Simulation summary

1. K₂MgGeSe₄ (I4̄2m, No. 121): r2SCAN+rVV10 average volume per atom 26.4 A^3/atom
2. ScNi₂Si₃ (I4/mmm, No. 139): PBEsol average volume per atom 13.9 A^3/atom
3. orthorhombic lanthanum rhodate: r2SCAN average volume per atom 12.5 A^3/atom; vs experimental value: volume = 12.43 Å³/atom (294 K, diffraction)
4. ordered Zr₀.₅Ti₁.₅As (I4mm, No. 107): r2SCAN average volume per atom 16.9 A^3/atom
5. iron(III) tantalate (FeTaO₄) (I4₁md, No. 109): r2SCAN+U average volume per atom 11.1 A^3/atom
6. Co2Sn3Se3 (R-3): r2SCAN average volume per atom 20.8 A^3/atom
7. ScRh2Si2 (I4/mmm): r2SCAN average volume per atom 15.4 A^3/atom
8. ScCo₂Si₂ (I4/mmm, No. 139): r2SCAN average volume per atom 13.4 A^3/atom
9. Ti₄Ni₄Si₇ (I4/mmm, No. 139): r2SCAN average volume per atom 12.8 A^3/atom
10. CuBe₂GaTe₄ (I4̄, No. 82): HSE06+D3 average volume per atom 23.6 A^3/atom
11. AgCr₅S₈ (Cm, No. 8): r2SCAN average volume per atom 19.1 A^3/atom
12. Gd2Ru2O7 (Fd-3m): r2SCAN average volume per atom 12.2 A^3/atom
13. L21 Co₂FeAl: r2SCAN average volume per atom 11.3 A^3/atom
14. Bi3MnO7 (Pm): r2SCAN+U average volume per atom 13.9 A^3/atom
15. Ti4CN3 (R-3m): r2SCAN average volume per atom 9.6 A^3/atom
16. half-Heusler ScNiBi: r2SCAN+rVV10 average volume per atom 19.7 A^3/atom
17. Pb₂HfTiO₆ (I4mm, No. 107): r2SCAN average volume per atom 13.4 A^3/atom
18. LaHf₃N₄ (P6₃/mmc, No. 194): r2SCAN average volume per atom 12.9 A^3/atom
19. Sr₂Au₃Ga₅ (Ibam, No. 72): r2SCAN average volume per atom 21.1 A^3/atom
20. TiSn₄O₁₀ (P1̄, No. 2): r2SCAN average volume per atom 11.8 A^3/atom
21. HfFe4As2 (P42/mnm): r2SCAN average volume per atom 13.9 A^3/atom
22. Tl₂Ag₂GeTe₄ (P2/c, No. 13): vdW-DF-cx average volume per atom 29.5 A^3/atom
23. fluorite-type PtIn₂: revTPSS average volume per atom 21.5 A^3/atom; vs experimental value: volume = 21.48 Å³/atom (diffraction)
24. CaZrP₂ (R3̄m, No. 166): r2SCAN average volume per atom 21.3 A^3/atom